Crystal  Space group  Case  Functional  Remark  Result  observed
Sb2 Se3  R-3c, rhombohedral  -  HSE06  without LO-TO splitting  highest zone-center phonon frequency 230 cm-1  Sb2 Se3 (orthorhombic Pbnm, Pnma): highest zone-centre phonon = 213.3 cm⁻¹ (single crystal, Raman spectroscopy)
La1 Pd2 Sn1  R-3m, rhombohedral  -  r2SCAN  -  lattice constant a 4.649 Å; lattice constant c 14.43 Å; density 8.681 g/cm³; mean distance to the nearest neighbour 2.817 Å  -
Hf2 N2 Se1  P6<sub>3</sub>/mmc, hexagonal  (0001) in-plane biaxial strain of +0.75%  HSE06  -  lattice constant a 3.642 Å; lattice constant c 13.11 Å; density 10.24 g/cm³; mean distance to the nearest neighbour 2.294 Å; shortest distance from N to its first shell of neighbours 2.143 Å; longest distance from N to its first shell of neighbours 2.148 Å  -
Ba2 Br6 Rb1 Tl1  R3, rhombohedral  -  r2SCAN  -  volume 44.1 Å³/atom  -
Ag2 Cu1 O4 Sb1  P1, triclinic  -  SevenNet-0 (machine-learned potential)  -  bulk modulus 62 GPa  -
ordered PbSe<sub>1.5</sub>S<sub>0.5</sub>  Fmm2, orthorhombic  -  r2SCAN  doubtful: the gap is so narrow that the bands may be crossed or inverted  calculated smallest direct gap 0.537 eV  -
Al4PAsSb2  R3m  +3.6% shear strain between [1-100] and [11-20]  PBEsol  -  calculated band gap 0.25 eV  -
Ba1 Br2 O2 Pb1 Zn1  Cm, monoclinic  -  revM06  -  calculated smallest direct gap 5.645 eV  -
Ag9Pt  P4/mmm  -  PBEsol  -  density of states within about 0.2 eV of the Fermi level 0.295 states/eV per atom; shear modulus (Hill average) 39.89 GPa; Young's modulus (Hill average) 108.6 GPa; elastic constant C11 209.4 GPa; elastic constant C12 71.30 GPa; elastic constant C13 113.5 GPa  -
O2 Sn1  Ibam, orthorhombic  -  DD-PBE0+SOC  -  calculated band gap 4.29 eV  O2 Sn1 (P42/mnm): band gap = 3.7 eV (n-type)
Br5 Ca2 Cd1 I1  Cm, monoclinic  -  HSE06+D3(BJ)  -  calculated smallest direct gap 3.967 eV  -
ordered Sn<sub>0.5</sub>Si<sub>0.5</sub>O<sub>2</sub>  Cmmm, orthorhombic  -  RS-DDH  -  calculated band gap 4.81 eV  -
Hf2 Mn1 N1  Cmcm, orthorhombic  -  PBEsol  -  bulk modulus 137 GPa  -
Pb3SnO  Pm-3m  -  MACE-MPA-0 (machine-learned potential)  -  lowest optical phonon at the zone centre (negative if imaginary) -53.51 cm⁻¹  -
Cd1 Pb2 S5 Sn2  R-3m, rhombohedral  (0001) in-plane biaxial strain of -0.75%  r2SCAN+rVV10  -  energy relative to the unstrained cell 0.787 meV/atom; mean in-plane stress, positive in tension -0.700 GPa  -
AgHg2InSe4  I-42m  -2% biaxial strain in the (001) plane  PBEsol  -  volume 27.8 Å³/atom  -
La3 O7 Ta1  Cmcm, orthorhombic  at the lattice parameters of Y<sub>3</sub>TaO<sub>7</sub>  r2SCAN+rVV10  -  calculated band gap 4.16 eV  unstrained La3 O7 Ta1 (orthorhombic weberite, Cmcm): band gap = 4.6 eV
Al1 O4 P1  P2/c, monoclinic  -  HSE06  -  calculated band gap 7.45 eV  Al1 O4 P1 (phase not stated): optical gap = 8.1 eV
InGaN2  P3m1  -1% uniaxial strain along [0001]  PET-OMAD-S (machine-learned potential)  -  volume 13.4 Å³/atom  -
Ag1 Cs1 O2  Pmmm, orthorhombic  -  HSE06  -  calculated smallest direct gap 2.646 eV  -
Rh2ZnIn  P4/mmm  +1% biaxial strain in the (110) plane  HSE06  -  density of states within about 0.2 eV of the Fermi level 0.269 states/eV per atom; mean Fermi velocity 7.531 10⁵ m/s; energy relative to the unstrained cell 2.935 meV/atom; mean in-plane stress, positive in tension 3.110 GPa  -
L21 ZrNi<sub>2</sub>Sn  -  at the lattice parameters of NbNi<sub>2</sub>Sn  PBEsol  -  density of states within about 0.2 eV of the Fermi level 0.545 states/eV per atom; mean Fermi velocity 3.781 10⁵ m/s; largest spin moment on one atom 0.000 μB; Drude plasma energy (mean over directions) 4.055 eV; resistivity times mean free path, ρλ (mean over directions) 13.10 10⁻¹⁶ Ω m²  -
Pt2 Si1  I4/mmm, tetragonal  (100) in-plane biaxial strain of +1.2%  HSE12  -  lowest optical phonon at the zone centre (negative if imaginary) 134.3 cm⁻¹  -
chalcopyrite MgSiP<sub>2</sub>  I-42d, tetragonal  -  vdW-DF3-opt1  -  formation energy -0.45 eV/atom  -
Rb2AuI  R-3m  -  LDA  doubtful  mean electron effective mass 0.35 m_e  -
Pt1 Zn2 Zr1  F-43m, cubic  -  rSCAN  -  calculated band gap 0.00 eV  -
InAl2BP4  R3m  at 16 GPa  PBEsol  -  lattice constant a 3.545 Å; lattice constant c 36.87 Å; density 3.768 g/cm³; mean distance to the nearest neighbour 2.154 Å; shortest distance from In to its first shell of neighbours 2.376 Å; longest distance from In to its first shell of neighbours 2.407 Å  -
Y4AsBiSb2  Cmmm  -3.6% biaxial strain in the (001) plane  MACE-MPA-0 (machine-learned potential)  without LO-TO splitting  highest zone-center phonon frequency 215 cm-1  -
Cl1 Sb1 Te1  P6<sub>3</sub>mc, hexagonal  -  PET-OMAD-S+D3(BJ) (machine-learned potential)  -  formation energy -0.47 eV/atom  -
Au2 Mn1  I4/mmm, tetragonal  -  WC  -  net magnetic moment 1.35 μB/atom  saturation moment per atom = 1.16 μB (tetragonal, in a saturating field, field-induced ferromagnetic state, extrapolated to infinite field and 0 K, magnetization)
Pd2 Ti1 Zn3  P4mm, tetragonal  -  MACE-MPA-0 (machine-learned potential)  -  elastic constant C11 107.6 GPa; elastic constant C12 116.0 GPa; elastic constant C13 93.69 GPa; elastic constant C33 146.8 GPa; elastic constant C44 59.35 GPa  -
SrRhGe3  I4mm  at 5 GPa  PBEsol  without LO-TO splitting  highest zone-center phonon frequency 269 cm-1  -